Calculated properties

β-antimony(III,V) oxide | SCAN | computed smallest direct gap 2.711 eV; vs lab value: SbO2 (Pna21): band gap = 3.26 eV (powder, UV-vis absorption at room temperature)
zincblende gallium(III) arsenide in F-43m, #216 | PBE0@PBE | computed smallest direct gap 1.419 eV; vs lab value: band gap = 1.42 eV (zincblende, 300 K, spectroscopic ellipsometry)
Mo2SSe3 in P3m1, +1% biaxial strain in the (0001) plane | HSE06@PBE | computed smallest direct gap 1.574 eV
trigonal SnSi5C6 in P3m1, #156 | PBE | computed smallest direct gap 1.931 eV
orthorhombic Sr3P4 in Fdd2, #43 | PBE | computed smallest direct gap 1.128 eV
trigonal ordered Mg0.5Zn0.5O in P3m1, #156, +3% biaxial strain in the (0001) plane, other dimensions held | GW (G0W0 from PBE) | computed smallest direct gap 3.148 eV; vs lab value: Mg0.5Zn0.5O (alloy, P63mc): band gap = 4.5 eV (film)
rutile HfO2 in P42/mnm | LDA | computed smallest direct gap 3.569 eV; vs lab value: HfO2 (phase not stated): smallest direct gap = 5.9 eV
CuAu-ordered Ga2AsP in P-4m2 | PBE0@PBE | computed smallest direct gap 2.607 eV; vs lab value: GaP0.5As0.5 (alloy, F-43m): smallest direct gap = 2.04 eV (polycrystal, 1e+17 carriers per cm³, 300 K, electroreflectance)
trigonal W2MoS6 in P3m1, #156, -1.5% biaxial strain in the (0001) plane | PBE0@PBE | computed smallest direct gap 3.083 eV
orthorhombic Pb2HfTiO6 in Imm2, #44 | GW (G0W0 from PBE) | computed smallest direct gap 4.142 eV
hexagonal boron nitride in P-6m2, #187 | LDA | computed smallest direct gap 4.360 eV; vs lab value: BN (hexagonal (layered), P63/mmc): smallest direct gap = 6.42 eV (film, 300 K, photocurrent excitation spectroscopy)
InGaAl2N4 in Cm | HSE06@PBE | computed smallest direct gap 2.948 eV
MgZn3O4 in P3m1, +3% uniaxial strain along [0001] | LDA | computed smallest direct gap 1.036 eV; vs lab value: Mg0.25Zn0.75O (alloy, wurtzite, P63mc): band gap = 3.8 eV (film, 300 K, optical absorption)
trigonal GaYO3 in P3m1, #156 | HSE06@PBE | computed smallest direct gap 2.925 eV
rhombohedral strontium nitride bromide in R-3m, #166, on the lattice of Ba2NBr | HSE06@PBE | computed smallest direct gap 2.426 eV
orthorhombic CaZnCd2F8 in Immm, #71 | HSE06@PBE | computed smallest direct gap 6.003 eV